Calculated properties

* a 3-layer stack of InSe in AbbA CaaC AccA stacking, sites lettered from the bottom, anions in capitals: HSE06 on r2SCAN+rVV10 geometries (remark: not checked against measurements) calculated bandgap energy 1.6 eV
* HfO$_{2}$ in the tetragonal P42/nmc structure with La replacing 6.25% of the cations, charge-balanced by vacancies on 1.56% of the O sites, σ = 0, single SQS configuration, Hf$_{30}$La$_{2}$O$_{63}$: r²SCAN (remark: not checked against measurements; the tetragonal cell is distorted, and is tetragonal only on average) calculated bandgap energy (counting any defect levels) 4.7 eV
* antipolar orthorhombic (Pbca) Hf0.5Zr0.5O2 with La on 12.5% of the cation sites and F on 6.25% of the anion sites, stress-free, one quasi-random Hf14Zr14La4O60F4 cell: HSE06 on r2SCAN+rVV10 geometries (remark: not checked against measurements) calculated bandgap energy (counting any defect levels) 5.5 eV
* tetragonal (P42/nmc) Hf0.5Zr0.5O2 with Mg on 3.12% of the cation sites and compensating vacancies on 1.56% of the O sites, clamped to the polar phase's (111) plane at -2% biaxial strain, in its own lowest orientation, one quasi-random Zr16Hf15MgO63 cell: HSE06 on r2SCAN+rVV10 geometries (remark: not checked against measurements; the tetragonal cell is distorted, and is tetragonal only on average) calculated bandgap energy (counting any defect levels) 5.7 eV
* anatase TiO2 with 1 Pb for Ti and 2 F for O in 8 formula units, lowest arrangement found, stress-free, space group P-42m: HSE06 on r2SCAN+rVV10 geometries (remark: not checked against measurements) calculated bandgap energy 3.3 eV
* t-phase Hf$_{0.5}$Zr$_{0.5}$O$_{2}$ (space group P42/nmc) with 6.25 cation% Ge, on a (111) polar-phase template at -3% epitaxial strain, in its own energetically favored orientation, one Hf$_{15}$Zr$_{15}$Ge$_{2}$O$_{64}$ quasirandom configuration: HSE06 on r2SCAN+rVV10 geometries (remark: not checked against measurements; the tetragonal cell is distorted, and is tetragonal only on average) calculated bandgap energy (counting any defect levels) 5.8 eV
* Sr$_{4}$Ti$_{3}$O$_{10}$ in the Ruddlesden-Popper structure, (001) film at +3% biaxial strain, space group Aea2: HSE06 on r2SCAN+rVV10 geometries (remark: not checked against measurements; the Ruddlesden-Popper cell can't hold tilts that may lower it) calculated bandgap energy 3.8 eV
* tetragonal (P42/nmc) ZrO$_{2}$ co-doped with 6.25 at.% Al and 6.25 at.% Ta (cation basis), on a (001) polar-phase template at +2% epitaxial strain, in its own energetically favored orientation, one Zr$_{28}$Al$_{2}$Ta$_{2}$O$_{64}$ quasirandom configuration: HSE06 on r2SCAN+rVV10 geometries (remark: not checked against measurements; the tetragonal cell is distorted, and is tetragonal only on average) calculated bandgap energy (counting any defect levels) 5.5 eV
* antipolar Pbca Hf$_{0.5}$Zr$_{0.5}$O$_{2}$ co-doped with 6.25% Y and 6.25% Ga on the cation sublattice and charge-compensated by 3.12% vacancies on the O sublattice, σ = 0, single SQS configuration, Hf$_{14}$Zr$_{14}$Y$_{2}$Ga$_{2}$O$_{62}$: r²SCAN (remark: not checked against measurements) calculated bandgap energy (counting any defect levels) 4.2 eV
* magnesium and tantalum co-doped AlN, hexagonal BN-like polymorph with planarity enforced, 4.17% and 2.08% of cation sites respectively, σ = 0, single SQS configuration, Al$_{45}$Mg$_{2}$TaN$_{48}$: HSE06 on r2SCAN+rVV10 geometries (remark: this method missed its lab check) calculated bandgap energy (counting any defect levels) 3.3 eV
* o-ZrO$_{2}$ (Pca2₁, polar) with 3.12% of O sites vacant and uncompensated, (111)-oriented layer strained 0% along both in-plane axes, Zr$_{32}$O$_{62}$ cell: LDA (remark: not checked against measurements) calculated bandgap energy (counting any defect levels) 1.2 eV
* ZrO$_{2}$, antipolar o-phase (Pbca), Nb on 12.5% and compensating vacancies on 3.12% of cation sites, σ = 0, single SQS configuration, Zr$_{27}$Nb$_{4}$O$_{64}$: HSE06 on r2SCAN+rVV10 geometries (remark: not checked against measurements) calculated bandgap energy (counting any defect levels) 4.5 eV
* polar orthorhombic (Pca21) Hf$_{0.5}$Zr$_{0.5}$O$_{2}$ with Cd on 6.25% of the cation sites and compensating vacancies on 3.12% of the O sites, σ = 0, single SQS configuration, Hf$_{15}$Zr$_{15}$Cd$_{2}$O$_{62}$: HSE06 on r2SCAN+rVV10 geometries (remark: not checked against measurements) calculated bandgap energy (counting any defect levels) 4.6 eV
* antipolar orthorhombic (Pbca) Hf0.5Zr0.5O2 with Ga on 6.25% of the cation sites and compensating vacancies on 1.56% of the O sites, clamped to the polar phase's (111) plane at -2% biaxial strain, in its own lowest orientation, one quasi-random Hf15Zr15Ga2O63 cell: GGA-PBEsol (remark: not checked against measurements) calculated bandgap energy (counting any defect levels) 3.5 eV
* layered hexagonal (held flat) AlN with Zn on 25% of the cation sites and Ti on 25% of the cation sites, stress-free, one quasi-random Al24Zn12Ti12N48 cell: GGA-PBEsol (remark: the same calculation in HSE06 missed its lab check) calculated bandgap energy (counting any defect levels) 0.4 eV
* BaZrO$_{3}$ (perovskite), I4/mcm phase, (001) film, biaxial strain of -1%: LDA (remark: not checked against measurements) calculated bandgap energy 3.3 eV
* perovskite LaScO$_{3}$: DD-PBE0 on r2SCAN+rVV10 geometries calculated bandgap energy 6.1 eV [experimental value: band gap 6.0 eV (onset of optical conductivity)]
* wurtzite ZnO with Cd on 4.17% of the cation sites, stress-free, one quasi-random Zn46Cd2O48 cell, uniform polarization reversal through the layered hexagonal structure: HSE06 on r2SCAN+rVV10 geometries calculated bandgap energy (at the transition state) 2.6 eV
* stack of two identically oriented SnS$_{2}$ monolayers arranged as AbC AbC, bottom-up stacking notation, uppercase anions: optB86b-vdW (remark: not checked against measurements) calculated bandgap energy 1.4 eV
* Si-doped polar orthorhombic HfO$_{2}$ (Pca2₁) with Si on 6.25% of cation sites, stress-free boundary conditions, one quasirandom Hf$_{30}$Si$_{2}$O$_{64}$ simulation cell, whole-cell polarization switching that swaps polar and spacer layers: HSE06 on r2SCAN+rVV10 geometries calculated bandgap energy (at the transition state) 6.5 eV
* w-Al$_{0.83}$Sc$_{0.17}$N:Y with Y at 4.17% of cation sites, fully relaxed, one Al$_{38}$Sc$_{8}$Y$_{2}$N$_{48}$ SQS, lowest unconstrained polarization switching pathway found for 48 f.u.: HSE06 on r2SCAN+rVV10 geometries calculated bandgap energy (at the transition state) 4.3 eV
* w-AlN:Ga with Ga at 33.3% of cation sites, 0 GPa, one Al$_{32}$Ga$_{16}$N$_{48}$ quasirandom supercell, spatially uniform +P to −P switching through P6_3/mmc: HSE06 on r2SCAN+rVV10 geometries calculated bandgap energy (at the transition state) 3.9 eV
* monoclinic ZrO$_{2}$, space group P21/c, doped with gadolinium (18.8% of cation sites) and containing 4.69% compensating oxygen vacancies, σ = 0, single SQS configuration, Zr$_{26}$Gd$_{6}$O$_{61}$: HSE06 on r2SCAN+rVV10 geometries (remark: not checked against measurements; 4f levels left out) calculated bandgap energy (counting any defect levels) 5.2 eV
* Sr$_{2}$HfO$_{4}$ in the Ruddlesden-Popper structure, P42/ncm phase, (001) film, biaxial strain of +2%: HSE06 on r2SCAN+rVV10 geometries (remark: not checked against measurements) calculated bandgap energy 5.2 eV
* polar orthorhombic (Pca21) Hf0.5Zr0.5O2 with Te on 3.12% of the cation sites, stress-free, one quasi-random Zr16Hf15TeO64 cell, uniform polarization reversal through the tetragonal structure: HSE06 on r2SCAN+rVV10 geometries calculated bandgap energy (at the transition state) 4.8 eV
* polar orthorhombic (Pca21) HfO$_{2}$ with Mg on 3.12% of the cation sites and compensating vacancies on 1.56% of the O sites, (111) layer under equibiaxial strain of -2%, one Hf$_{31}$MgO$_{63}$ special quasi-random cell, domain-wall-free polarization reversal through the tetragonal phase: HSE06 on r2SCAN+rVV10 geometries calculated bandgap energy (at the transition state) 5.7 eV
* antipolar orthorhombic (Pbca) ZrO2 with La on 6.25% of the cation sites, Ge on 3.12% of the cation sites and compensating vacancies on 1.56% of the O sites, stress-free, one quasi-random Zr29La2GeO63 cell: LDA (remark: not checked against measurements) calculated bandgap energy (counting any defect levels) 3.5 eV
* tetragonal (P42/nmc) Hf$_{0.5}$Zr$_{0.5}$O$_{2}$ co-doped with 3.12 at.% Y and 3.12 at.% Ta (cation basis), σ = 0, single SQS configuration, Hf$_{15}$Zr$_{15}$YTaO$_{64}$: GGA-PBEsol (remark: not checked against measurements) calculated bandgap energy (counting any defect levels) 4.0 eV
* polar orthorhombic (Pca21) HfO$_{2}$ with Mn on 3.12% of the cation sites and compensating vacancies on 1.56% of the O sites, σ = 0, single SQS configuration, Hf$_{31}$MnO$_{63}$: HSE (remark: not checked against measurements) calculated bandgap energy (counting any defect levels) 3.9 eV
* polar orthorhombic (Pca21) HfO2 with Zr on 50% of the cation sites, stress-free, one quasi-random Hf16Zr16O64 cell: r2SCAN+rVV10 calculated bandgap energy (counting any defect levels) 4.6 eV
* wurtzite Al$_{0.67}$Sc$_{0.33}$N with Mg on 4.17% of the cation sites and O on 4.17% of the anion sites, σ = 0, single SQS configuration, Al$_{30}$Sc$_{16}$Mg$_{2}$N$_{46}$O$_{2}$: r2SCAN+rVV10 (remark: the same calculation in HSE06 missed its lab check) calculated bandgap energy (counting any defect levels) 3.6 eV
* polar orthorhombic (Pca21) ZrO$_{2}$ with Y on 6.25% of the cation sites and Nb on 6.25% of the cation sites, (001) epitaxial film, +2% biaxial strain, alloy modeled by one Zr$_{28}$Y$_{2}$Nb$_{2}$O$_{64}$ SQS: LDA (remark: not checked against measurements) calculated bandgap energy (counting any defect levels) 3.2 eV